[r2SCAN+D3(BJ)-ATM] barium orthothiophosphate (Ba3P2S8) (R-3m, no. 166): calculated lowest direct band-gap energy E_dir = 2.096 eV
[HSE06+D3] CNH6F (R3m, no. 160), (0001) plane strained biaxially by +1.5%: calculated lowest direct band-gap energy E_dir = 8.455 eV, E(ε) − E(0) = 0.403 meV/atom, ⟨σ_∥⟩ (tension positive) = 0.698 GPa
[evGW@r2SCAN] AgHgBiF6 (P3): calculated lowest direct band-gap energy E_dir = 5.542 eV
[HSE06 hybrid DFT] Rb2PdS2 (Immm, no. 71), -0.5% uniaxial deformation along [100]: calculated lowest direct band-gap energy E_dir = 2.837 eV
[HISS+SOC] ordered In0.75Al0.25P (I-42m, no. 121): calculated lowest direct band-gap energy E_dir = 2.366 eV; vs expt.: In0.75Al0.25P (alloy, P63mc): band gap 2.05 eV (nanostructure, 300 K, cathodoluminescence)
[HSE06 hybrid DFT] BaSrHgP2 (Cmc21): calculated lowest direct band-gap energy E_dir = 1.039 eV
[DFT (PBEsol)] Ca2PdH4 (I4/mmm, no. 139): calculated lowest direct band-gap energy E_dir = 0.683 eV
[evGW0@r2SCAN] ordered AlTlS0.5Se1.5 (P3m1, no. 156): calculated lowest direct band-gap energy E_dir = 1.999 eV
[HSE06 hybrid DFT] TlPSSe2 (Immm), on the lattice of CsPSSe2: calculated lowest direct band-gap energy E_dir = 2.314 eV
[DFT-LDA] cubic rubidium borohydride (F-43m, no. 216): calculated lowest direct band-gap energy E_dir = 5.768 eV
[HISS+SOC] Ba2LuNbO6 (Fm-3m, no. 225): calculated lowest direct band-gap energy E_dir = 5.364 eV
[evGW@r2SCAN] Ga2AlBSb4 (P-42m, no. 111): calculated lowest direct band-gap energy E_dir = 0.899 eV